Within rigid-ion Morse (force field), Ti2SrBaO6 (R3m) (+2% biaxial strain in the (0001) plane) (remark: doubtful) is found to have an E_strained − E_unstrained of 11.23 meV per atom and an average in-plane stress (tensile positive) of 6.947 GPa.
CrLi2F6 (P4_2/mnm) (+0.5% uniaxial strain along [001]) was studied in vdW-DF-C09, where its largest local magnetic moment (spin contribution) equals 1.836 μB.
Within PBEsol, NiFeMn2 (P4/mmm) (-0.75% biaxial strain in the (100) plane) is found to have a calculated E_gap of 0.00 eV.
ordered AlTe0.5Se0.5 (R3m) was studied in LDA, where its directionally averaged hole effective mass (harmonic mean) equals 0.299 m_0, its G_H equals 16.78 GPa, its E_VRH equals 42.16 GPa, its elastic tensor component C11 equals 86.94 GPa and its elastic tensor component C12 equals 22.45 GPa.
ordered Sn0.5Ge0.5Se (P4/mmm) was studied in LDA, where its mean atomic volume equals 23.4 Å^3/atom.
Ta5B6 (Cmmm) was studied in r²SCAN, where its formation energy from the elements equals -0.85 eV/atom.
Cr2Rb2O7 (C2/c) (+3% uniaxial strain along [010]) was studied in LDA, where its length of lattice vector a equals 12.88 Å, its unit-cell parameter b equals 7.537 Å, its c-axis length equals 7.425 Å, its mass per unit volume equals 3.565 g/cm³, its mean nearest-neighbor separation equals 1.834 Å and its shortest bond length from Rb to its first coordination sphere equals 2.770 Å. Experiment gives Cr2Rb2O7 (C2/c) a = 13.33, b = 7.55, c = 7.73 Å (X-ray diffraction, on the paper's own axes). Experiment gives unstrained Cr2Rb2O7 (triclinic, P-1) a density of 3.125 g/cm³.
Fe2La (Fd-3m) (no spin) was studied in PBEsol, where its mean atomic volume equals 15.4 Å^3/atom.